{"compound": "tetragonal RbCrF3 perovskite", "space_group": "I4/mcm", "method": "r2SCAN", "formation energy [eV per atom]": -2.88}
{"compound": "tetragonal lanthanum magnesium titanate", "space_group": "I4/m", "method": "HSE06", "formation energy [eV per atom]": -3.38}
{"compound": "monoclinic SnLa2Na2Se5", "space_group": "C2/m", "method": "r2SCAN+rVV10", "formation energy [eV per atom]": -1.69}
{"compound": "tetragonal W2Ta", "space_group": "I4/mmm", "method": "PBE", "formation energy [eV per atom]": -0.11}
{"compound": "rhombohedral EuPb2Rb6Te6", "space_group": "R-3", "method": "PBE", "formation energy [eV per atom]": -0.93}
{"compound": "cubic barium fluorozirconate", "space_group": "Fm-3m", "method": "r2SCAN", "formation energy [eV per atom]": -4.11}
{"compound": "C40 vanadium disilicide", "space_group": "P6_222", "method": "r2SCAN", "formation energy [eV per atom]": -0.47, "expt.": "formation enthalpy = -112.4 kJ/mol, or -0.3883 eV/atom (powder, high-temperature calorimetry)"}
{"compound": "Ti6AgAu", "space_group": "P4/mmm", "system": "no spin", "method": "r2SCAN", "formation energy [eV per atom]": 0.06}
{"compound": "rhombohedral Fe2Li7O2Cl8", "space_group": "R-3m", "method": "r2SCAN+U+rVV10", "formation energy [eV per atom]": -1.87}
{"compound": "orthorhombic SnPdLa", "space_group": "Pnma", "method": "PBE", "formation energy [eV per atom]": -0.91}
{"compound": "monoclinic Fe2LiRb2S4", "space_group": "C2/m", "method": "r2SCAN", "formation energy [eV per atom]": -1.11}
{"compound": "tetragonal BaLi4I5", "space_group": "P4/nmm", "method": "r2SCAN", "formation energy [eV per atom]": -1.38}
{"compound": "Li6Ba10W5O28", "space_group": "I-4", "method": "HSE06", "formation energy [eV per atom]": -2.54}
{"compound": "Li7N2F", "space_group": "R-3m", "method": "r2SCAN", "formation energy [eV per atom]": -0.92}
{"compound": "monoclinic Lu2BaF8", "space_group": "C2/m", "method": "HSE06", "formation energy [eV per atom]": -4.21}
{"compound": "orthorhombic Mg3CaS4", "space_group": "Pmn2_1", "method": "r2SCANh", "formation energy [eV per atom]": -1.80}
{"compound": "monoclinic CuLiB2Se4", "space_group": "Pc", "method": "HSE06", "formation energy [eV per atom]": -0.43}
{"compound": "rhombohedral Ti2AcKO6", "space_group": "R3m", "method": "r2SCAN+rVV10", "formation energy [eV per atom]": -3.40}
{"compound": "tetragonal NpK2F8", "space_group": "I4/mmm", "method": "r2SCAN", "formation energy [eV per atom]": -3.21}
{"compound": "Mn3Ti5O12", "space_group": "P1", "method": "r2SCAN+U", "formation energy [eV per atom]": -2.88}
{"compound": "trigonal In2CaTe2I2", "space_group": "P3m1", "system": "ISPIN = 1", "method": "r2SCAN+rVV10", "formation energy [eV per atom]": -1.04}
{"compound": "hexagonal Ta2BSe2", "space_group": "P6_3/mmc", "method": "r2SCAN+rVV10", "formation energy [eV per atom]": -0.62}
{"compound": "LiNiCr3S6", "space_group": "R3", "method": "r2SCAN", "formation energy [eV per atom]": -1.02}
{"compound": "tetragonal Al2CaSe4", "space_group": "I422", "method": "HSEsol", "formation energy [eV per atom]": -1.35}
{"compound": "tetragonal HfTl4S4", "space_group": "I4_1/a", "method": "PBE", "formation energy [eV per atom]": -0.76}
{"compound": "trigonal Pd3Mg2Y", "space_group": "P-3m1", "method": "r2SCAN", "formation energy [eV per atom]": -0.74}
{"compound": "ZnBe2N2", "space_group": "I-4m2", "method": "r2SCAN", "formation energy [eV per atom]": -0.81}
{"compound": "Li3Cr5NbF18", "space_group": "P321", "method": "r2SCAN+U", "formation energy [eV per atom]": -2.94}
{"compound": "monoclinic Fe3NiLi4O8", "space_group": "C2", "method": "r2SCAN", "formation energy [eV per atom]": -1.80}
{"compound": "orthorhombic ScAgBaTe3", "space_group": "Cmcm", "method": "HSEsol", "formation energy [eV per atom]": -1.36}
{"compound": "LiBe2(BO3)F2", "space_group": "C2", "method": "r2SCAN", "formation energy [eV per atom]": -2.96}
{"compound": "BaThBr6", "space_group": "C2/m", "method": "r2SCAN+rVV10", "formation energy [eV per atom]": -2.15}